Calculated properties

According to r2SCAN, cubic KCdF3 in Pm-3m has a shear modulus (Hill average) of 24.01 GPa, a Young's modulus (Hill average) of 64.29 GPa, an elastic constant C11 of 131.8 GPa, an elastic constant C12 of 33.79 GPa and an elastic constant C44 of 14.23 GPa.
At the GW (G0W0 from PBE) level, GeO4Ti in No. 173 shows a theoretical smallest direct gap of 6.938 eV.
According to r2SCAN, SnPb2SiGe4 in Amm2 (+1.5% biaxial strain in the (010) plane) has a volume of 28.8 Å³/atom.
At the PBE level, ordered Na0.8Li0.2F in No. 139 (-1% equibiaxial strain in (001)) shows a theoretical smallest direct gap of 6.217 eV.
According to PBE, Ba4AlSn3 in Pmm2 has a theoretical band gap of 0.00 eV.
At the PBEsol level, GaO3Sc in No. 12 shows an energy of formation of -2.73 eV/atom.
At the LDA level, BiGaO4 in No. 152 shows a mean electron mass of 0.39 m_e.
At the PET-OMat-S (machine-learned potential) level, La3ScBr3 in Pm-3m shows a bulk modulus of 34 GPa.
At the r2SCAN level, RuIn3 in P42/mnm (+3% uniaxial strain along [001]) shows a lattice constant a of 6.970 Å, a lattice constant c of 7.526 Å, a density of 8.094 g/cm³, a mean distance to the nearest neighbour of 2.673 Å, a shortest distance from In to its first shell of neighbours of 2.632 Å and a longest distance from In to its first shell of neighbours of 2.809 Å. As measured, unstrained RuIn3 (P42/mnm) has a = 6.995, c = 7.236 Å (powder X-ray diffraction).
According to r2SCAN, KBi4O6I in P6/mmm (remark: without LO-TO splitting) has a top optical phonon of 678 cm-1.
At the r2SCAN level, AgThCuS3 in Cmcm shows a density of 6.500 g/cm³, a mean distance to the nearest neighbour of 2.494 Å, a lattice constant a of 4.009 Å, a lattice constant b of 11.96 Å, a lattice constant c of 10.64 Å and a mean distance from the Ag site to its 6 nearest neighbours of 2.924 Å.
At the PBEsol level, copper (Cu) (+2% equibiaxial strain in (001)) shows a mean Fermi velocity of 10.83 10⁵ m/s and an energy relative to the unstrained cell of 2.740 meV/atom.
According to LDA, Mg3Bi in Pm-3m has an energy of formation of -0.16 eV/atom.
According to PBEsol, C3Hf2Zr in No. 139 has a lattice constant a of 3.272 Å, a lattice constant c of 13.88 Å, a density of 10.82 g/cm³ and a mean distance to the nearest neighbour of 2.300 Å.
At the PBE+D3(BJ) level, niobia (Nb2O5) in No. 63 shows a volume of 14.1 Å³/atom. As measured, Nb2O5 (C2/c) has a volume of 11.91 Å³/atom (diffraction).
According to r2SCAN, ordered SnS1.25Se0.75 in No. 160 (uniaxial strain ∥ [1-100]: -2.25%) has a mean electron mass of 0.37 m_e.